DFT results

Hg15Cd16WO16Se16 (P1) by r2SCAN (remark: the magnetic order is undecided) → net spin moment 0.03 μB per atom
Hf3AsN (Cmcm), neutral Va_N defect by r2SCAN → vacancy-induced change in total magnetic moment 0.00 μB
(110)-oriented V2TiN surface (P4/nmm) by r2SCAN (remark: on (110), next to V) → DFT-r2SCAN reaction barrier for NH3 dissociation from the adsorbed molecular precursor 0.60 eV, r2SCAN saddle-point energy for NH3 dissociation -0.428 eV, adsorption energy ΔE_ads of NH3 dissociated into neighboring fragments, calculated with r2SCAN -2.34 eV
ThCuTlSe3 (Cmcm) by r2SCAN (remark: no self-trapped carrier was found) → self-trapped hole (STH) binding energy 0.00 eV
Ga2HgTe2 (R-3m) by vdW-DF3-opt2 → net spin moment 0.00 μB per atom
Y16Al15SiO48 (P-1), (120) surface by r2SCAN → specific surface energy 1.50 J/m²
Ba15Hf16GeO48 (R3m) by PBEsol → net spin moment 0.00 μB per atom
Re11Ta4Ti (Pm-3m) by r2SCAN → formation enthalpy -0.21 eV/atom
AlI3Cl6 (P-1) by HSE06 → theoretical energy gap 2.49 eV
ZnCd2MgSe4 (I-4), In_Mg defect by the study of a defect (r2SCAN+rVV10, against HSE06's band edges) → defect formation energy for a midgap Fermi level, minimized over the allowed atomic chemical potentials -0.35 eV, defect formation energy at mid-gap on the lowest-energy site under the most favorable growth conditions -0.35 eV
Zn2GeSiP4 (I-4) by HSE06 → theoretical energy gap 1.89 eV
(110)-oriented In4CuLi surface (I4/mcm) by r2SCAN (remark: on the second side of (110), C next to Cu, O to In and Li) → r2SCAN CO2(g) dissociative chemisorption barrier 0.225 eV, DFT-r2SCAN reaction barrier for CO2 dissociation from the adsorbed molecular precursor 0.90 eV, r2SCAN saddle-point energy for CO2 dissociation 0.22 eV, adsorption energy ΔE_ads of CO2 dissociated into neighboring fragments, calculated with r2SCAN -0.49 eV
NaCuAu (P4/nmm) by r2SCAN+rVV10 → formation enthalpy 0.00 eV/atom
ilmenite-type SnMgO3 (R-3) by derived from HSE06, and from the study of doping limits (r2SCAN, against HSE06's band edges) → width of the Fermi-level window between the doping limits 2.45 eV
CsSmCdSe3 (Cmcm), neutral Se vacancy by r2SCAN+rVV10 (remark: 4f moments left out) → vacancy-induced change in total magnetic moment 0.00 μB
CoY4Se3 (Pm-3m) by r2SCAN → net spin moment 0.00 μB per atom
TaCu2AgSe4 (P-42m) by r2SCAN → volume per atom 25.0 A^3/atom
Ruddlesden–Popper Ti2Sr3O7 (I4/mmm) by r2SCAN+U → volume per atom 12.9 A^3/atom [experiment: volume 12.92 Å³/atom (diffraction)]
Bi2Pt3Se2 (I2_13) by r2SCAN → bulk modulus B 78 GPa
SmPO4 (P21/c) by r2SCAN (remark: 4f levels left out) → theoretical energy gap 6.43 eV
CdAg2SiS4 (I-42m), temperature: 300, carriers: electrons, doping: 19 by r2SCAN → AMSET-calculated n-type mobility at 300 K along the axis with the second-highest mobility 159 cm² V⁻¹ s⁻¹, ratio of POP to total scattering rate for electrons in the pristine crystal at T = 300 K 90 %, intrinsic electron–polar-phonon scattering rate at 300 K 45.5 per ps, electron mobility at n = 10¹⁹ cm⁻³ and 300 K (AMSET) 179 cm² V⁻¹ s⁻¹, electron conductivity σn at 300 K (10¹⁹ electrons/cm³, AMSET) 286 S/cm, peak n-type thermoelectric power factor S²σ at 300 K along the most favorable axis, from AMSET 5.6 μW/(cm K²)
Zr3AuS (Cmcm) by r2SCAN+rVV10 → volume per atom 20.0 A^3/atom
ScMo2Al4 (I4/mmm) by r2SCAN → volume per atom 16.5 A^3/atom
CeIrSi (P213) by r2SCAN, from the Fermi surface → mean free-carrier plasma frequency ωpl 1.75 eV